| compound | space group | case | functional | remark | volume [Å³ per atom] | experimental value |
|---|---|---|---|---|---|---|
| cubic Nb4GaO8 | F-43m, no. 216 | - | DFT (r2SCAN) | - | 12 | - |
| orthorhombic Mg2Pb3S3Se2 | Imm2, no. 44 | at 8 GPa | DFT-PBEsol | - | 21 | - |
| rhombohedral Y2RuCo3 | R-3m, no. 166 | - | DFT (LDA) | doubtful | 15 | - |
| rhombohedral HfZrMo2N4 | R3m, no. 160 | - | DFT (r2SCAN) | - | 11 | - |
| rhombohedral Pb7Si4C3 | R3m, no. 160 | - | PET-OMat-S (machine-learned potential) | - | 25 | - |
| trigonal SrCaNI | P-3m1, no. 164 | - | DFT (r2SCAN) | - | 25 | - |
| tetragonal KLiZnTe2 | I-4m2, no. 119 | - | PET-OMAD-S (machine-learned potential) | - | 28 | - |
| triclinic Nb3VO10 | P1, no. 1 | (001) biaxial strain, ε = +0.8% | DFT-PBEsol | - | 12 | - |
| tetragonal BaRhIrSn2 | I-4m2, no. 119 | (100) biaxial strain, ε = +2.4% | DFT-PBEsol | - | 24 | - |
| HgPd2Ag | Fm-3m | - | DFT-PBEsol | - | 16 | - |
| orthorhombic AuPd4In | Cmmm, no. 65 | - | DFT-PBEsol | - | 16 | - |
| rock-salt HgO | Fm-3m | at 16 GPa | DFT (r2SCAN) | - | 13 | HgO (Imm2) at ambient pressure: volume = 16.13 Å³/atom (diffraction) |